[HSE06 hybrid DFT] Ga₂ZnMgSr in No. 119, (110) plane strained biaxially by -0.75%: volume = 22.3 Å³/atom
[PET-OMat-S (machine-learned potential)] GaAlP2 in R3m: volume = 20.9 Å³/atom
[HSE06 hybrid DFT] Al₄CaSrO₈ in No. 6: volume = 10.7 Å³/atom
[DFT-LDA] AlGa₂Sb₃ in No. 156: volume = 28.1 Å³/atom
[BEEF-vdW] β-KrF₂: volume = 22.3 Å³/atom
[DFT (PBEsol)] WN in No. 8: volume = 10.8 Å³/atom; vs experiment: WN (P-6m2): volume = 10.23 Å³/atom (diffraction)
[PET-OMat-S (machine-learned potential)] BiCa in No. 194, (0001) plane strained biaxially by +0.8%: volume = 36.1 Å³/atom
[DFT-LDA] BeSrSbH in No. 156, +1.5% strain applied along the [0001] axis: volume = 17.9 Å³/atom
[DFT-LDA] Al₃PAsSb in No. 8: volume = 23.6 Å³/atom
[r2SCAN meta-GGA] Ga₂AlCu₃S₆ in No. 12: volume = 19.0 Å³/atom
[HISS] Pd₂ScYMg in No. 119: volume = 21.3 Å³/atom
[r2SCAN meta-GGA] Ga₂RhIn₃ in No. 71: volume = 20.1 Å³/atom
[PET-OMat-S (machine-learned potential)] alpha-AuTi, +1.6% strain applied along the [001] axis: volume = 17.2 Å³/atom; vs experiment: unstrained AuTi (Pm-3m): volume = 17.23 Å³/atom (diffraction)
[r2SCAN meta-GGA] zinc-blende Sn₀.₅Ge₀.₅: volume = 28.8 Å³/atom
[LAK] AlCuY in No. 189: volume = 19.6 Å³/atom
[r2SCAN meta-GGA] Li₄NaNBr₂ in No. 166: volume = 16.3 Å³/atom